Computed values

[HSE06] B4PAsSb2 in Pmm2: computed largest gap near EF = 0.938 eV, computed gap between the highest occupied and lowest unoccupied levels = 0.938 eV
[PBEsol] B3 beryllium selenide, beryllium-site tin, 1 in 16: computed largest gap near EF = 1.273 eV, computed gap between the highest occupied and lowest unoccupied levels = 0.751 eV; vs expt.: undoped BeSe (F-43m): band gap = 4.0 eV
[HSE06] BaNi2As2O8 in R-3: computed largest gap near EF = 4.680 eV, computed gap between the highest occupied and lowest unoccupied levels = 4.680 eV, largest local magnetic moment (spin contribution) = 1.753 μB; vs expt.: ordered moment = 2 μB (for Ni, 4.2 K, neutron diffraction)
[HISS] Mg2CdSn3O6 in Cm, neutral O vacancy (site 3 of 3), 48-atom cell: computed largest gap near EF = 1.923 eV, computed gap between the highest occupied and lowest unoccupied levels = 1.923 eV
[r2SCAN0] zinc-blende ZnSe in F-43m, Ir substituting for Zn, 1 in 16: computed largest gap near EF = 2.766 eV, computed gap between the highest occupied and lowest unoccupied levels = 2.766 eV, net spin magnetization integrated over the cell = 3 μB, largest local magnetic moment (spin contribution) = 1.770 μB; vs expt.: undoped ZnSe (F-43m): band gap = 2.58 eV (298 K)
[HSEsol] Hf2S3Se, neutral hafnium vacancy (next to 3 S and 3 Se) in a sheet, 36-atom cell: computed largest gap near EF = 0.922 eV, largest local magnetic moment (spin contribution) = 0.499 μB
[HSE06] Au2Cs4AsSb in Amm2: computed largest gap near EF = 1.584 eV, computed gap between the highest occupied and lowest unoccupied levels = 1.584 eV
[TASK] InSb5Te9 in P3m1: computed largest gap near EF = 0.238 eV, computed gap between the highest occupied and lowest unoccupied levels = 0.238 eV
[HSE06] Ga2SiTe in I-42d: computed largest gap near EF = 1.508 eV, computed gap between the highest occupied and lowest unoccupied levels = 1.508 eV
[WC] monoclinic indium vanadate in C2/m, indium-site antimony (site 1 of 2), 1 in 4: computed largest gap near EF = 2.296 eV, computed gap between the highest occupied and lowest unoccupied levels = 2.296 eV
[r2SCAN+SOC] RuSi4P4 in P1, As substituting for P (site 4 of 4), 1 in 24: computed largest gap near EF = 1.638 eV, computed gap between the highest occupied and lowest unoccupied levels = 1.638 eV; vs expt.: undoped RuSi4P4 (P1): band gap = 1.9 eV (powder, diffuse reflectance)
[r2SCAN] strontium zirconium oxide in Pnma, zirconium-site molybdenum, 25% Mo: computed largest gap near EF = 2.006 eV, computed gap between the highest occupied and lowest unoccupied levels = 0.000 eV
[r2SCAN] GaIn3P4 in R3m, neutral phosphorus vacancy (site 3 of 8), 48-atom cell: computed largest gap near EF = 0.471 eV, computed gap between the highest occupied and lowest unoccupied levels = 0.000 eV; vs expt.: In0.75Ga0.25P (P63mc): band gap = 1.6 eV (nanostructure, 10 K, photoluminescence assigned to band-to-band emission)
[PBEsol] Zn6HgCdSe8 in P-42m, neutral selenium self-interstitial, 32-atom cell: computed largest gap near EF = 0.402 eV, computed gap between the highest occupied and lowest unoccupied levels = 0.402 eV
[HSE06] Sr2CdAs2 in Cmc21, Sn substituting for As (6-fold site), 1 in 12: computed largest gap near EF = 0.513 eV, computed gap between the highest occupied and lowest unoccupied levels = 0.335 eV, net spin magnetization integrated over the cell = 1 μB, largest local magnetic moment (spin contribution) = 0.282 μB
[HSE06] Ge8SSe5Te2 in Pm, tellurium-site bismuth (site 2 of 2), 1 in 4: computed largest gap near EF = 0.744 eV, computed gap between the highest occupied and lowest unoccupied levels = 0.000 eV
[MS1] Li2MnTeO6 in C2, neutral H interstitial, 30-atom cell (remark: doubtful): computed largest gap near EF = 0.988 eV
[HSE06] silicon dioxide in C2/m, silicon-site aluminum (site 2 of 3), 1 in 12: computed largest gap near EF = 6.556 eV, computed gap between the highest occupied and lowest unoccupied levels = 0.560 eV, net spin magnetization integrated over the cell = 1 μB, largest local magnetic moment (spin contribution) = 0.244 μB; vs expt.: undoped SiO2 (phase not stated): band gap = 9.0 eV (indirect)
[HSE06] Sc2CdSe4 in I41/amd, Ti substituting for Sc, 1 in 8: computed largest gap near EF = 1.380 eV, computed gap between the highest occupied and lowest unoccupied levels = 1.380 eV, largest local magnetic moment (spin contribution) = 0.899 μB
[rVV10] ZrHfS4 in C2/c, neutral zirconium vacancy, 36-atom cell (remark: doubtful: the moment doesn't fit the electron count, so bands are partly filled on this k-mesh): computed largest gap near EF = 0.989 eV, computed gap between the highest occupied and lowest unoccupied levels = 0.000 eV
[HSE06] NiS6F2 in C2/m, nickel-site cobalt, 1 in 4 (remark: not the ground state): computed largest gap near EF = 2.262 eV, computed gap between the highest occupied and lowest unoccupied levels = 2.262 eV, net spin magnetization integrated over the cell = 9 μB, largest local magnetic moment (spin contribution) = 2.733 μB
[LDA] sodium tetraselenide in I-42d, sodium-site strontium (site 1 of 2), 1 in 16: computed largest gap near EF = 0.934 eV, computed gap between the highest occupied and lowest unoccupied levels = 0.000 eV
[HSE06] Al3Np in Pm-3m, neutral neptunium-on-aluminum antisite, 32-atom cell (remark: doubtful): computed largest gap near EF = 0.399 eV, computed gap between the highest occupied and lowest unoccupied levels = 0.399 eV, net spin magnetization integrated over the cell = 0.000 μB, largest local magnetic moment (spin contribution) = 4.220 μB
[HSE06] monoclinic LaTaO4 in P21/c, Sc substituting for La, 1 in 4: computed largest gap near EF = 5.159 eV, computed gap between the highest occupied and lowest unoccupied levels = 5.159 eV
[r2SCAN] Ag2CdSnS4 in Pmn21, Pb substituting for Ag, 1 in 8: computed largest gap near EF = 0.847 eV, computed gap between the highest occupied and lowest unoccupied levels = 0.000 eV
[LDA] Al2BAs3 in I-4m2, boron-site silicon, 1 in 5: computed largest gap near EF = 0.678 eV, computed gap between the highest occupied and lowest unoccupied levels = 0.000 eV
[HSE06] BeLa3AlS7 in P63: computed largest gap near EF = 3.049 eV, computed gap between the highest occupied and lowest unoccupied levels = 3.049 eV
[RS-DDH] CdMgS2 in P-4m2, neutral cadmium vacancy, 32-atom cell: computed largest gap near EF = 2.411 eV, computed gap between the highest occupied and lowest unoccupied levels = 0.734 eV, net spin magnetization integrated over the cell = 2 μB, largest local magnetic moment (spin contribution) = 0.333 μB
[PBEsol] Zn3BeSe4 in P-43m, zinc-site copper, 1 in 12: computed largest gap near EF = 1.564 eV, computed gap between the highest occupied and lowest unoccupied levels = 0.000 eV
[HSE12s] PbCd2Hg2Se5 in P1: computed largest gap near EF = 1.481 eV, computed gap between the highest occupied and lowest unoccupied levels = 1.481 eV
[r2SCAN+D4] Al4GaB3N8 in Cm, neutral aluminum vacancy (site 1 of 4), 32-atom cell (remark: doubtful: the cell, or its vacuum, may be too small for this result): computed largest gap near EF = 2.368 eV, computed gap between the highest occupied and lowest unoccupied levels = 0.878 eV
[HSE06] Zn4Cd4SeO7 in Cm, close pair: computed largest gap near EF = 0.319 eV, computed gap between the highest occupied and lowest unoccupied levels = 0.319 eV